Computed values

crystal	symmetry	system	expt.	functional	remark	result
HfVSe4	Cmmm	-	-	MS2	-	density of states within about 0.2 eV of the Fermi energy 0.360 states/eV per atom; DOS spin polarization near EF 67.60 %; largest on-site spin moment 1.528 Bohr magnetons
NbNiAl2	I-4m2	on the lattice of NbRuAl2	-	PBEsol	-	density of states within about 0.2 eV of the Fermi energy 0.862 states/eV per atom; mean magnitude of the group velocity on the Fermi surface 2.714 10⁵ m/s; largest on-site spin moment 0.000 Bohr magnetons
Hf₂Ti₂CrC₅ (hafnium titanium chromium carbide)	R3̄m, #166	-2% biaxial strain in the (0001) plane	-	PBEsol	-	density of states within about 0.2 eV of the Fermi energy 0.242 states/eV per atom; strain energy 15.51 meV/atom; average in-plane stress (tensile positive) -11.96 GPa
NiCuIn	P3m1	-	-	WC	-	density of states within about 0.2 eV of the Fermi energy 0.516 states/eV per atom
CrWGe₂Si₂	Amm2, #38	+2% biaxial strain in the (100) plane	-	PW91	-	density of states within about 0.2 eV of the Fermi energy 0.209 states/eV per atom
ordered Zr₀.₅Ti₀.₅Si₂	F222, #22	+2.4% biaxial strain in the (001) plane	-	LDA	-	density of states within about 0.2 eV of the Fermi energy 0.355 states/eV per atom; average in-plane stress (tensile positive) 6.923 GPa
Ag-In compound Ag₂In	P6₃/mmc, #194	-	-	vdW-DF-C09	-	density of states within about 0.2 eV of the Fermi energy 0.236 states/eV per atom
MgSbBiS	P4/nmm, #129	at 3 GPa	-	LAK	-	density of states within about 0.2 eV of the Fermi energy 0.128 states/eV per atom
cubic barium ruthenate	-	+2.25% shear strain between [110] and [001]	-	AM05	-	density of states within about 0.2 eV of the Fermi energy 0.765 states/eV per atom; DOS spin polarization near EF 4.94 %; largest on-site spin moment 0.724 Bohr magnetons; strain energy 1.900 meV/atom; τ_shear 2.130 GPa
Mg-Cu-Au compound Mg₂Cu₃Au	R3̄m, #166	-	-	LDA	-	density of states within about 0.2 eV of the Fermi energy 0.421 states/eV per atom
Nb-Ag compound Nb₄Ag	I4/mmm, #139	-	-	PBE	-	density of states within about 0.2 eV of the Fermi energy 1.097 states/eV per atom
B2 cobalt aluminide	Pm3̄m, #221	on the lattice of CoGa	-	PBE	-	density of states within about 0.2 eV of the Fermi energy 0.480 states/eV per atom; mean magnitude of the group velocity on the Fermi surface 3.039 10⁵ m/s; largest on-site spin moment 0.000 Bohr magnetons
La2HfN2Te2	P-6m2	-	-	LDA	-	density of states within about 0.2 eV of the Fermi energy 0.488 states/eV per atom
A15 GaNb₃	-	-	-	PBE	-	density of states within about 0.2 eV of the Fermi energy 1.556 states/eV per atom
ordered Sn₂.₅Ge₁.₅Pb	Cm, #8	-	-	PBE+D3(BJ)	-	density of states within about 0.2 eV of the Fermi energy 0.142 states/eV per atom
NiAl	R-3m	-	-	r²SCAN	-	density of states within about 0.2 eV of the Fermi energy 0.383 states/eV per atom; mean magnitude of the group velocity on the Fermi surface 6.532 10⁵ m/s
V3Ni	Pm-3n	on the lattice of V3Pt	-	PBEsol	-	density of states within about 0.2 eV of the Fermi energy 1.452 states/eV per atom; largest on-site spin moment 0.000 Bohr magnetons
Fe-Co-Ni compound Fe₂CoNi	Pmmm, #47	+2% biaxial strain in the (100) plane	-	PBE	-	density of states within about 0.2 eV of the Fermi energy 1.012 states/eV per atom; mean magnitude of the group velocity on the Fermi surface 2.959 10⁵ m/s; DOS spin polarization near EF -53.54 %; largest on-site spin moment 2.583 Bohr magnetons
GaInAsSb	R3m, #160	-3% biaxial strain in the (0001) plane	-	PBE	-	density of states within about 0.2 eV of the Fermi energy 0.147 states/eV per atom; strain energy 15.83 meV/atom; average in-plane stress (tensile positive) -2.838 GPa
W-Ag-Ni compound W₂AgNi	Pmmm, #47	-	-	RPBE	-	density of states within about 0.2 eV of the Fermi energy 1.060 states/eV per atom; mean magnitude of the group velocity on the Fermi surface 3.616 10⁵ m/s
Lu-Mn-Ni-In compound LuMnNi₄In₂	R3̄m, #166	+1.6% biaxial strain in the (0001) plane	-	PBE	-	density of states within about 0.2 eV of the Fermi energy 0.610 states/eV per atom; DOS spin polarization near EF -22.86 %; largest on-site spin moment 3.663 Bohr magnetons; strain energy 5.295 meV/atom; average in-plane stress (tensile positive) 3.423 GPa
Pt₆GeSi₂	P6̄, #174	-	-	revPBE	-	density of states within about 0.2 eV of the Fermi energy 0.202 states/eV per atom
Li-Ag compound LiAg	P3m1, #156	+3% uniaxial strain along [11-20], other dimensions held	-	PBE	-	density of states within about 0.2 eV of the Fermi energy 0.346 states/eV per atom; mean magnitude of the group velocity on the Fermi surface 9.502 10⁵ m/s
nickel monosilicide (NiSi)	Fm3̄m, #225	-	-	PBE	-	density of states within about 0.2 eV of the Fermi energy 0.572 states/eV per atom; mean magnitude of the group velocity on the Fermi surface 8.083 10⁵ m/s
Pb4HgSe5	I4/mmm	-	-	LDA	doubtful	density of states within about 0.2 eV of the Fermi energy 0.048 states/eV per atom
beta-cobalt	-	-	Young's modulus = 199.7 GPa (β (fcc), 298 K), C11 = 225 GPa (298 K); Co (P63/mmc): shear modulus = 80 GPa (298 K)	PBE	-	density of states within about 0.2 eV of the Fermi energy 1.191 states/eV per atom; mean magnitude of the group velocity on the Fermi surface 3.698 10⁵ m/s; DOS spin polarization near EF -74.44 %; modulus of rigidity (Hill average) 100.9 GPa; Hill Young's modulus EH 261.0 GPa; C11 289.6 GPa
CdGePAs	R3m, #160	-3% uniaxial strain along [0001]	-	PBEsol	-	density of states within about 0.2 eV of the Fermi energy 0.329 states/eV per atom; strain energy 5.984 meV/atom; uniaxial stress σ (positive in tension) -2.591 GPa
Ba₂BiNbO₆ (barium bismuth niobium oxide)	P4/mmm, #123	-	-	rSCAN	-	density of states within about 0.2 eV of the Fermi energy 0.107 states/eV per atom
Cd-Sn compound Cd₇Sn	P4/mmm, #123	+3% shear strain between [001] and [100]	-	LDA	-	density of states within about 0.2 eV of the Fermi energy 0.330 states/eV per atom; τ_shear -0.120 GPa
ZrTa₂NbN₄ (zirconium tantalum niobium nitride)	Cmmm, #65	-	-	WC	-	density of states within about 0.2 eV of the Fermi energy 0.385 states/eV per atom
LaCu2	P6/mmm	-1.5% biaxial strain in the (11-20) plane, other dimensions held	-	PBE+D3	-	density of states within about 0.2 eV of the Fermi energy 0.572 states/eV per atom; mean magnitude of the group velocity on the Fermi surface 5.573 10⁵ m/s
NbPBr	P3m1	-	-	LDA (VWN)	-	density of states within about 0.2 eV of the Fermi energy 0.896 states/eV per atom; mean magnitude of the group velocity on the Fermi surface 2.954 10⁵ m/s